Calculated properties

Compound	Space group	System	Method	Remark	Result	observed
Hg1 In2 Mg2 Sn1	#6	-	DFT (LDA)	-	DOS within ~0.4 eV of EF 0.373 states/eV per atom	-
Pb2Si4C3Ge3	P3m1	-	rev-vdW-DF2	-	DOS within ~0.4 eV of EF 0.214 states/eV per atom	-
Co3 Ta1 Ti2	#8	uniaxially strained by -2.4% along [001]	rev-vdW-DF2	-	DOS within ~0.4 eV of EF 1.004 states/eV per atom	-
Cl4 Li1 N4 Zr4	#166	ε_biax = +1.5% in the (0001) plane	PBE+D3(BJ)	-	DOS within ~0.4 eV of EF 0.148 states/eV per atom; strain-induced change in total energy 5.494 meV atom⁻¹; average in-plane normal stress (+ tensile, − compressive) 3.576 GPa	-
Cd7 S1 Se3 Te3	#8	-	DFT-PBEsol	-	DOS within ~0.4 eV of EF 0.315 states/eV per atom	-
cupric oxide	#194	ε_biax = +3% in the (0001) plane	DFT (LDA)	doubtful: it relaxed to a cell whose proportions differ from the given one's by over 8%	DOS within ~0.4 eV of EF 1.038 states/eV per atom; strain-induced change in total energy 26.36 meV atom⁻¹; average in-plane normal stress (+ tensile, − compressive) 11.76 GPa	-
TiNbN2	P4/mmm	-	DFT-r2SCAN	-	DOS within ~0.4 eV of EF 0.443 states/eV per atom	-
palladium disulfide	#205	in the PdSe2 lattice	r2SCAN+rVV10	-	DOS within ~0.4 eV of EF 0.604 states/eV per atom	-
Fe1 Li1 Mn1 O4	#74	-	DFT-PBEsol	-	DOS within ~0.4 eV of EF 0.533 states/eV per atom; spin polarization ratio near the Fermi energy -44.25 %; largest local spin magnetic moment μ_spin 2.625 μB	-
Ge1 O5 W1	#51	-	LAK	doubtful	DOS within ~0.4 eV of EF 0.141 states/eV per atom	-
Al8 Fe4 Zr1	#139	NM calculation	DFT-PBEsol	doubtful: the average over energy may be far from the value at the Fermi level itself, and can even change the other way	DOS within ~0.4 eV of EF 0.959 states/eV per atom	-
BaW6O18	P6mm	+3% biaxial strain in the (0001) plane	DFT-r2SCAN	-	DOS within ~0.4 eV of EF 0.178 states/eV per atom	-
C1 N1 Nb1 Zr1	#123	P4/mmm-ordered, unlike-pair fraction 33%	r2SCAN+D3(BJ)-ATM	-	DOS within ~0.4 eV of EF 0.362 states/eV per atom; relative energy taking the P4mm atomic ordering with 17% unlike-species pairs as zero -12.79 meV atom⁻¹	-
HfTaC2	P2/m	P2/m order	rev-vdW-DF2	-	DOS within ~0.4 eV of EF 0.257 states/eV per atom	-
Ag2 Sn1 Te4 Zn1	#39	-	DFT-PBEsol	-	DOS within ~0.4 eV of EF 0.263 states/eV per atom; energy relative to the I-4 ordering 49.87 meV atom⁻¹	-
sigma-Ta2Al	P42/mnm	at 10 GPa	DFT-PBEsol	-	DOS within ~0.4 eV of EF 0.596 states/eV per atom	-
vanadium dioxide(B)	-	uniaxially strained by -3% along [100]	DFT-PBEsol	-	DOS within ~0.4 eV of EF 0.426 states/eV per atom; spin polarization ratio near the Fermi energy 77.21 %; largest local spin magnetic moment μ_spin 1.136 μB; strain-induced change in total energy 6.183 meV atom⁻¹; axial stress under uniaxial loading (tensile positive) -5.282 GPa	-
Hg-1223 (HgBa2Ca2Cu3O8)	-	uniaxially strained by +0.8% along [100]	optB88-vdW	doubtful	DOS within ~0.4 eV of EF 0.142 states/eV per atom	-
Cu2 Mg1 O3	#36	-	DFT-PBE	-	DOS within ~0.4 eV of EF 0.802 states/eV per atom; spin polarization ratio near the Fermi energy -46.59 %; largest local spin magnetic moment μ_spin 0.577 μB	Cu2 Mg1 O3 (Pmmn): ordered moment 0.32 μB (for Cu, very low temperature)
RuNiAl2	P4mm	-	DFT-PBE	-	DOS within ~0.4 eV of EF 0.463 states/eV per atom	-
Re1 S3 Se1 V1	#156	-	r2SCAN+rVV10	-	DOS within ~0.4 eV of EF 0.523 states/eV per atom; spin polarization ratio near the Fermi energy 0.31 %; largest local spin magnetic moment μ_spin 0.710 μB	-
Mo3 Re1 S4 Se4	#187	-	PBE+D3(BJ)	-	DOS within ~0.4 eV of EF 0.249 states/eV per atom; spin polarization ratio near the Fermi energy 18.07 %; largest local spin magnetic moment μ_spin 0.410 μB	-
Fe1 H2 Ti1	#65	-	DFT-PBEsol	-	DOS within ~0.4 eV of EF 0.594 states/eV per atom; largest local spin magnetic moment μ_spin 1.089 μB	-
N4 Nb1 Zr3	#123	-	DFT-PBE	-	DOS within ~0.4 eV of EF 0.393 states/eV per atom	-
Pb3 Te7 Zr2	#139	-	DFT (LDA)	-	DOS within ~0.4 eV of EF 0.411 states/eV per atom	-
Al1 B2 N3	#156	-	WC	-	DOS within ~0.4 eV of EF 0.195 states/eV per atom	-
C1 Hf1 N5 Nb5	#156	at a pressure of 4 GPa	DFT-PBEsol	-	DOS within ~0.4 eV of EF 0.401 states/eV per atom	-
H1 Mn1 O2	#14	uniaxially strained by -1.5% along [100]	DFT (LDA)	-	DOS within ~0.4 eV of EF 0.420 states/eV per atom; spin polarization ratio near the Fermi energy -92.10 %; largest local spin magnetic moment μ_spin 1.867 μB; strain-induced change in total energy 1.796 meV atom⁻¹; axial stress under uniaxial loading (tensile positive) -5.241 GPa	-
Se5 Sn1 W1	#31	at a pressure of 2.5 GPa	DFT-PBE	-	DOS within ~0.4 eV of EF 0.532 states/eV per atom	-
C1 Ge2 Si3	#8	-	DFT-r2SCAN	-	DOS within ~0.4 eV of EF 0.113 states/eV per atom	-
L10 NiPt	P4/mmm	spins ferromagnetic	DFT-PBEsol	-	DOS within ~0.4 eV of EF 1.458 states/eV per atom; spin polarization ratio near the Fermi energy -36.42 %; largest local spin magnetic moment μ_spin 0.683 μB	Ni0.5Pt0.5 (alloy, Fm-3m): ordered moment 0.28 μB (for Ni, magnetic diffuse neutron scattering)
Hf1 Nb1 O8 Ti2	#35	-	SCAN	doubtful: the average over energy may be far from the value at the Fermi level itself, and can even change the other way	DOS within ~0.4 eV of EF 0.296 states/eV per atom; spin polarization ratio near the Fermi energy 68.49 %	-